Calculated properties

Calculations on As2GeO5 (space group Cmc2_1, no. 36) with optB88-vdW yield a calculated direct gap E_g,dir of 2.479 eV. With GW (G0W0@r2SCAN), we obtain for La2OSeF2 (space group R-3m, no. 166) a calculated direct gap E_g,dir of 5.452 eV. With r2SCAN+D3(BJ), we obtain for Al4TeSeS2 (space group R3m) (at 2 GPa) a calculated direct gap E_g,dir of 1.785 eV. Calculations on Zn2Mg2S3Te (space group Amm2, no. 38) (at 1 gigapascals) with PBEsol yield a calculated direct gap E_g,dir of 0.972 eV. With HSE06+D3, we obtain for SeOCl2 (space group P2_1/m, no. 11) a calculated direct gap E_g,dir of 4.723 eV. Calculations on HfZnO3 (space group R3c, no. 161) (lattice fixed to that of ZnGeO3) with DD-r2SCANH yield a calculated direct gap E_g,dir of 7.048 eV. With HSE06, we obtain for NaCuInGaTe4 (space group I-4) a calculated direct gap E_g,dir of 1.338 eV and a hole effective mass (harmonic mean over directions) of 0.287 m_0. With HSE06, we obtain for CdK2O2 (space group I4/mmm, no. 139) a calculated direct gap E_g,dir of 2.978 eV. With LDA, we obtain for magnesium iron hexahydride (Mg2FeH6) (space group Fm-3m, no. 225) a calculated direct gap E_g,dir of 1.792 eV. Calculations on dolomite MgCaC2O6 (space group R-3, no. 148) (+1.5% axial strain in the [0001] direction) with DD-RSH-CAM yield a calculated direct gap E_g,dir of 10.68 eV. Calculations on CdHgS2 (space group P3m1) (+2.4% biaxial strain in the (0001) plane) with HSE06@PBE yield a calculated direct gap E_g,dir of 1.109 eV. Calculations on Ti2BiLiO6 (space group P4mm, no. 99) with CAM-B3LYP+SOC yield a calculated direct gap E_g,dir of 6.925 eV. With evGW0@r2SCAN, we obtain for Ga2In4P3As3 (space group P3m1, no. 156) a calculated direct gap E_g,dir of 0.852 eV. With HSEsol, we obtain for Al2BAs3 (space group P3m1) (+1% uniaxial strain along [0001]) a calculated direct gap E_g,dir of 1.185 eV. With TASK, we obtain for Zn2CaP2 (space group P-3m1, no. 164) a calculated direct gap E_g,dir of 2.010 eV. With HSE06, we obtain for Zn3HgCdSe5 (space group R3m, no. 160) (lattice fixed to that of CdHgZn3S5) a calculated direct gap E_g,dir of 1.596 eV. With GW (G0W0@HSE06), we obtain for cesium hexafluoroiodate(V) (CsIF6) (space group R-3, no. 148) (under biaxial strain of -1% in the (10-10) plane) a calculated direct gap E_g,dir of 7.372 eV. Calculations on lithium selenogallate (LiGaSe2) (space group P-4m2, no. 115) with QSGW yield a calculated direct gap E_g,dir of 3.413 eV. Experimentally, LiGaSe2 (Pna21) has a band gap of 3.65 eV (single crystal, 298 K). Calculations on Cd3Mg2Se5 (space group R3m) (+1.2% shear strain between [1-100] and [11-20]) with r2SCAN yield a calculated direct gap E_g,dir of 1.497 eV. Calculations on Ca3BPO3 (space group P6_3/mmc, no. 194) with mBJ yield a calculated direct gap E_g,dir of 3.678 eV. Calculations on ZnHg2Cd2S5 (space group I-4m2, no. 119) with HSE06 yield a calculated direct gap E_g,dir of 1.481 eV. With PBEsol+D3(BJ)-ATM, we obtain for Cs2NaInH6 (space group Fm-3m) (at 3 GPa) a calculated direct gap E_g,dir of 1.950 eV. With PBEsol, we obtain for strontium hafnium oxide (SrHfO3) (space group Cmcm, no. 63) (under biaxial strain of +3% in the (001) plane) a calculated direct gap E_g,dir of 3.063 eV. Experimentally, SrHfO3 (Pnma) has a band gap of 6.1 eV (film, spectroscopic ellipsometry). With TPSSh, we obtain for ScLaO2S (space group P4mm, no. 99) a calculated direct gap E_g,dir of 4.407 eV.